DFT results

Task: estimate the AM05 result for Fe₃PtPdNi₇ (space group #47).
Answer: average DOS within approximately ±0.4 eV of the Fermi level 0.915 states/eV per atom, spin polarization near EF -59.62 % and maximum atom-resolved spin moment 2.965 Bohr magnetons

Q: What does HSEsol give for Sc4CoNi3Ga8 (space group Cm)?
A: The average DOS within approximately ±0.4 eV of the Fermi level is 0.386 states/eV per atom.

Task: estimate the WC result for In6P3NSb2 (space group P3m1).
Answer: average DOS within approximately ±0.4 eV of the Fermi level 0.110 states/eV per atom

Task: estimate the DFT-r2SCAN result for Zr₄Ti₄ZnAg₃ (space group #107).
Answer: average DOS within approximately ±0.4 eV of the Fermi level 0.823 states/eV per atom

Q: What does optPBE-vdW give for PtCu₁₅ (space group #187)?
A: The average DOS within approximately ±0.4 eV of the Fermi level is 0.349 states/eV per atom.

Q: What does DFT-PBEsol give for CaVO2H (space group P4/mmm)?
A: The average DOS within approximately ±0.4 eV of the Fermi level is 0.408 states/eV per atom and the maximum atom-resolved spin moment is 0.706 Bohr magnetons.

Task: estimate the AM05 result for Mn2Hf2CSi2 (space group I4/mmm) (spins alternating (001) planes).
Answer: average DOS within approximately ±0.4 eV of the Fermi level 0.720 states/eV per atom and maximum atom-resolved spin moment 0.682 Bohr magnetons

Task: estimate the r²SCAN+rVV10 result for Ti₄CoCu₈Al₃ (space group #123) (at 12 GPa).
Answer: average DOS within approximately ±0.4 eV of the Fermi level 0.531 states/eV per atom, spin polarization near EF 2.50 % and maximum atom-resolved spin moment 1.715 Bohr magnetons

Task: estimate the DFT-r2SCAN result for CoAuCuBi₃ (space group #164) (at 1.5 GPa).
Answer: average DOS within approximately ±0.4 eV of the Fermi level 0.587 states/eV per atom

Q: What does rev-vdW-DF2 give for TiNbSnS₆ (space group #163) (remark: doubtful: the average over energy may be far from the value at the Fermi level itself, and can even change the other way)?
A: The average DOS within approximately ±0.4 eV of the Fermi level is 0.276 states/eV per atom.

Task: estimate the TM result for Ca₂V₂Ni₁₁Pd (space group #139) (at 6 GPa).
Answer: average DOS within approximately ±0.4 eV of the Fermi level 0.836 states/eV per atom

Q: What does DFT-r2SCAN give for Y₃As₄ (space group #220)?
A: The average DOS within approximately ±0.4 eV of the Fermi level is 0.633 states/eV per atom.

Task: estimate the mBEEF result for HfTi₃Co₂Au₂ (space group #8).
Answer: average DOS within approximately ±0.4 eV of the Fermi level 0.760 states/eV per atom

Task: estimate the DFT-PBEsol result for Ba2Au3P3 (space group Immm).
Answer: average DOS within approximately ±0.4 eV of the Fermi level 0.398 states/eV per atom

Task: estimate the LDA+SOC result for Hf₃Co₆B₃Si₂Ge (space group #42) ((001) biaxial strain, ε = -1.5%).
Answer: average DOS within approximately ±0.4 eV of the Fermi level 0.512 states/eV per atom, ΔE vs. the undeformed cell 6.766 meV atom⁻¹ and mean in-plane stress (negative in compression) -6.636 GPa

Q: What does DFT-PBEsol give for FeIr₂Zn (space group #166) (↑↑↓↓ spin order) (remark: doubtful)?
A: The average DOS within approximately ±0.4 eV of the Fermi level is 0.843 states/eV per atom and the energy relative to the FM-initialized state is 31.23 meV per Fe atom.

Task: estimate the optB88-vdW result for AuCu₅Sn₆ (space group #12).
Answer: average DOS within approximately ±0.4 eV of the Fermi level 0.356 states/eV per atom

Task: estimate the SCAN+rVV10 result for Cr₆FeNi₅ (space group #71).
Answer: average DOS within approximately ±0.4 eV of the Fermi level 0.886 states/eV per atom, spin polarization near EF 55.11 % and maximum atom-resolved spin moment 2.827 Bohr magnetons

Q: What does DFT-PBEsol give for Au₈In₂SnPbSb₄ (space group #65) (strained +3% in shear between [100] and [010])?
A: The average DOS within approximately ±0.4 eV of the Fermi level is 0.431 states/eV per atom, the ΔE vs. the undeformed cell is -0.077 meV atom⁻¹ and the shearing stress is -0.030 GPa.

Q: What does DFT (LDA) give for ordered Hf₀.₅Ti₀.₅Fe₂ (space group #164)?
A: The average DOS within approximately ±0.4 eV of the Fermi level is 1.218 states/eV per atom, the spin polarization near EF is -9.09 % and the maximum atom-resolved spin moment is 1.604 Bohr magnetons.

Task: estimate the r²SCAN+D3(BJ)-ATM+SOC result for La₃Pd₄Zn₄ (space group #71).
Answer: average DOS within approximately ±0.4 eV of the Fermi level 0.514 states/eV per atom

Q: What does DFT-PBEsol give for Y2Ru2O7 (space group Fd-3m)?
A: The average DOS within approximately ±0.4 eV of the Fermi level is 0.702 states/eV per atom, the spin polarization near EF is -12.57 % and the maximum atom-resolved spin moment is 0.277 Bohr magnetons.
Experiment gives Y2Ru2O7 (Fd-3m) an ordered moment of 1.36 μB (cubic pyrochlore, for Ru, neutron powder diffraction).

Task: estimate the DFT-HSE06 result for Fe8Co4GaGe3 (space group P-43m).
Answer: average DOS within approximately ±0.4 eV of the Fermi level 0.358 states/eV per atom, spin polarization near EF -31.32 % and maximum atom-resolved spin moment 3.182 Bohr magnetons

Q: What does DFT-r2SCAN give for URuB₄ (space group #65) (uniaxial strain ∥ [001]: +3%, transverse dimensions constant)?
A: The average DOS within approximately ±0.4 eV of the Fermi level is 0.892 states/eV per atom, the ΔE vs. the undeformed cell is 11.90 meV atom⁻¹ and the uniaxial stress (tension positive) is 12.10 GPa.